DFT results

compound	space group	case	theory	remark	result	expt.
Hf2Ag2ZnF14	C2/m	-	r2SCAN	doubtful	hole effective mass m$_{h}$* harmonically averaged over directions 1.979 m_0	-
SnGeSe4	P-42c	-	r2SCAN	-	cell length a 5.979 angstrom; cell parameter along the c axis 9.900 angstrom; ρ 4.761 g/cm³; mean distance to the closest neighbouring atom 2.402 angstrom	-
Au2Cu2O3	I41/amd	-	MACE-MPA-0 (machine-learned potential)	-	formation energy -0.4 eV per atom	-
Ga$_{6}$PAs$_{5}$	C2, No. 5	ε = +3% along [100], all other strain components zero	GLLB-SC	-	hole effective mass m$_{h}$* harmonically averaged over directions 0.134 m_0	-
C31H19N3	Cc	-	PET-OMat-S+D3(BJ) (machine-learned potential)	doubtful: the cell isn't fully relaxed	volume 10 Å³ per atom	volume = 10.31 Å³/atom (102 K, diffraction)
IrPb	Cmcm, No. 63	-	r2SCAN	-	Debye temperature Θ$_{D}$ from the average sound velocity 219.7 K	-
Cd$_{5}$HgS$_{3}$Te$_{3}$	Cm, No. 8	ε$_{biax}$ = -0.8% in the (001) plane	Stillinger-Weber (force field)	-	strain energy 0.995 meV per atom; average in-plane stress (σ$_{xx}$ + σ$_{yy}$)/2 (tensile > 0) -0.693 GPa	-
Ta$_{2}$Pt$_{9}$Ni	P4/mmm, No. 123	-	PBEsol	-	volume 15 Å³ per atom	-
TiSnS$_{2}$Se$_{2}$	C2/m, No. 12	-	r2SCAN+rVV10	-	ρ 4.707 g/cm³; mean distance to the closest neighbouring atom 2.513 angstrom; cell length a 13.57 angstrom; b-axis lattice constant 3.585 angstrom; cell parameter along the c axis 6.378 angstrom; lattice angle β of the conventional cell 118.0 deg	-
Ta$_{5}$Mo$_{3}$	P4/mmm, No. 123	-	PBEsol	doubtful: it relaxed to a cell whose proportions differ from the given one's by over 8%	mean density of states in a window of roughly ±0.4 eV centred on E$_{F}$ 0.887 states/eV per atom; shear modulus (VRH average) 63.89 GPa; Young's modulus E in the Hill approximation 175.6 GPa; C11 370.0 GPa; C12 161.4 GPa; C13 168.2 GPa	-
Ni$_{3}$Fe	Pmmn, No. 59	ε$_{biax}$ = -3% in the (001) plane	PBEsol	-	distance from Ni to its farthest first-shell neighbor 2.516 angstrom; strain perpendicular to the (001) plane 2.735 %	-
SnCl3F3Si	C2/m	-	LDA	-	electron band mass 0.85 m_0	-
face-centered cubic argon	-	at p = 6 GPa	vdW-DF3-opt2	-	electron band mass 0.45 m_0	Ar (solid, Fm-3m) at ambient pressure: electron mass = 0.5 m_e (from Wannier series of Xe impurity, impurity exciton spectra)
Au8In2SnPbSb4	Cmmm	-	LDA	-	formation energy 0.0 eV per atom	-
TiCo$_{7}$	Fm$\bar{3}$m, No. 225	-	PBEsol	-	mean density of states in a window of roughly ±0.2 eV centred on E$_{F}$ 1.231 states/eV per atom; spin polarisation in the vicinity of the Fermi level -47.23 %; maximum local spin moment 1.495 μB	-
YCoGe	P6$_{3}$/mmc, No. 194	with the lattice vectors of UCoGe	LDA	-	magnetic moment 0.0 μ_B/atom	-
Hg$_{3}$ZnTe$_{4}$	Pc, No. 7	-	Stillinger-Weber (force field)	-	shear modulus (VRH average) 15.83 GPa; Young's modulus E in the Hill approximation 42.51 GPa; max. Γ phonon freq. (computed cell) 256.7 cm⁻¹; energy relative to the I$\bar{4}$2m ordering 1.853 meV per atom; ν$_{VRH}$ 0.343; v$_{L}$ (polycrystal) 2.955 km/s	-
Ru$_{2}$GeSi	P2$_{1}$, No. 4	(010) plane strained biaxially by +2.4%, remaining dimensions unchanged	PBEsol	doubtful: the gap is so narrow that the bands may be crossed or inverted	calculated minimum direct band gap 0.222 eV	unstrained RuSi0.5Ge0.5 (alloy, P213): band gap = 0.2 eV (electrical transport)
Li$_{2}$HPS$_{4}$	P1, No. 1	-	PBEsol	-	calculated minimum direct band gap 2.662 eV	-
AgPb$_{2}$As$_{3}$	Cc, No. 9	-	optB86b-vdW	-	calculated energy gap 0.0 eV	-
Ti2MnRh2PdGa2	P-4m2	-	PET-OMat-S (machine-learned potential)	-	frequency of the lowest Γ-point optical mode (negative values denote imaginary frequencies) 127.8 cm⁻¹	-
V$_{3}$MoC$_{4}$	I4/mmm, No. 139	-	HISS	-	calculated energy gap 0.0 eV	-
HfZrIr$_{2}$Co$_{2}$Cd$_{2}$	P$\bar{4}$m2, No. 115	-	MACE-MPA-0 (machine-learned potential)	-	volume 16 Å³ per atom	-
HfZrCo$_{2}$Zn$_{2}$	Amm2, No. 38	sheared by +4.5% between the [010] and [100] axes	r2SCAN	-	mean distance to the closest neighbouring atom 2.530 angstrom; shortest center-to-vertex distance in the Zr coordination polyhedron 2.641 angstrom; distance from Zr to its farthest first-shell neighbor 3.380 angstrom	-